CdI2-type HfSe2, +1.5% shear deformation between [11-20] and [0001] by hybrid DFT (HSE06) → computed Eg (direct) 2.154 eV [expt.: unstrained HfSe2 (1T, P-3m1): smallest direct gap = 2.02 eV (reflectivity)]
tetragonal MgTa2O6 (space group P42/mnm), at 16 GPa by HSE06@PBE → computed Eg (direct) 5.094 eV [expt.: MgTa2O6 (P42/mnm): optical gap = 4.28 eV (at an unstated temperature, from the absorption edge in transmission, on a single crystal)]
orthorhombic Pb2SbNbO6 (space group Amm2), biaxially strained by +0.8% in the (001) plane by DFT (PBEsol) → computed Eg (direct) 2.001 eV
InAl3NAs3 (space group Cm), +1% biaxial strain in the (001) plane by HSE06@PBE → computed Eg (direct) 1.114 eV